Simulation summary

LiScTaS4 (space group P2/m) | DFT-PBE | average DOS within approximately ±0.2 eV of the Fermi level: 0.278 states/eV per atom
RuIrGeSi (space group P21) | r2SCAN+rVV10 | average DOS within approximately ±0.2 eV of the Fermi level: 0.665 states/eV per atom
FePd (space group Pm-3m) | DFT (r2SCAN) (remark: not the ground state) | average DOS within approximately ±0.2 eV of the Fermi level: 1.054 states/eV per atom | mean carrier speed at the Fermi energy: 3.335 10⁵ m/s | spin polarisation of the electronic states near the Fermi level: -76.40 % | maximum atom-resolved spin moment: 3.304 Bohr magnetons [lab value: FePd (CuAuI type, P4/mmm): ordered moment = 2.85 μB (for Fe)]
ZrHfSi2 (space group P21/m), constrained to the ZrTiSi2 lattice | DFT-PBE | average DOS within approximately ±0.2 eV of the Fermi level: 0.226 states/eV per atom
TiVO4 (space group I-4m2), biaxially strained by +2% in the (110) plane | DFT-PBE | average DOS within approximately ±0.2 eV of the Fermi level: 0.518 states/eV per atom | spin polarisation of the electronic states near the Fermi level: 97.02 % | maximum atom-resolved spin moment: 1.098 Bohr magnetons
Mn2AlB2 MAB phase, under uniaxial strain of -2.4% in the [100] direction, other dimensions fixed | DFT-PBE | average DOS within approximately ±0.2 eV of the Fermi level: 0.491 states/eV per atom | spin polarisation of the electronic states near the Fermi level: 35.68 % | maximum atom-resolved spin moment: 0.397 Bohr magnetons | strain energy: 7.994 meV/atom | longitudinal stress in uniaxial tension (+) or compression (−): -11.93 GPa [lab value: unstrained Mn2AlB2 (Cmmm): ordered moment = 0.71 μB (for Mn, 1.6 K, neutron powder diffraction)]
BaPbSn2Se6 (space group P4/mmm) | DFT-PBEsol | average DOS within approximately ±0.2 eV of the Fermi level: 0.413 states/eV per atom
NiCu2Al (space group Cmmm) | DFT (r2SCAN) | average DOS within approximately ±0.2 eV of the Fermi level: 0.474 states/eV per atom | mean carrier speed at the Fermi energy: 5.157 10⁵ m/s
ScTaCO (space group P-6m2) | DFT-PBEsol | average DOS within approximately ±0.2 eV of the Fermi level: 0.154 states/eV per atom
Hf2CN (space group R-3m) | revPBE | average DOS within approximately ±0.2 eV of the Fermi level: 0.228 states/eV per atom | mean carrier speed at the Fermi energy: 8.900 10⁵ m/s
Cr3MnSi4 (space group R3), biaxially strained by -1.6% in the (0001) plane | DFT-PBE | average DOS within approximately ±0.2 eV of the Fermi level: 0.974 states/eV per atom | spin polarisation of the electronic states near the Fermi level: 11.64 %
Al2NP (space group P-3m1) | rev-vdW-DF2 | average DOS within approximately ±0.2 eV of the Fermi level: 0.302 states/eV per atom | mean carrier speed at the Fermi energy: 9.671 10⁵ m/s
KCo2SbAs (space group I4mm), under uniaxial strain of -1.5% in the [001] direction | DFT-PBEsol | average DOS within approximately ±0.2 eV of the Fermi level: 0.446 states/eV per atom | strain energy: 0.583 meV/atom | longitudinal stress in uniaxial tension (+) or compression (−): -0.548 GPa
NaYAsBr (space group P4/mmm), -2% biaxial strain in the (001) plane | optB88-vdW (remark: doubtful) | average DOS within approximately ±0.2 eV of the Fermi level: 0.030 states/eV per atom
Sn4P3 (space group R-3m), -0.75% uniaxial strain along [11-20] | rev-vdW-DF2 | average DOS within approximately ±0.2 eV of the Fermi level: 0.307 states/eV per atom | strain energy: 0.332 meV/atom | longitudinal stress in uniaxial tension (+) or compression (−): -0.630 GPa
Nb6NiZn (space group Pm-3) | DFT-PBE | average DOS within approximately ±0.2 eV of the Fermi level: 1.452 states/eV per atom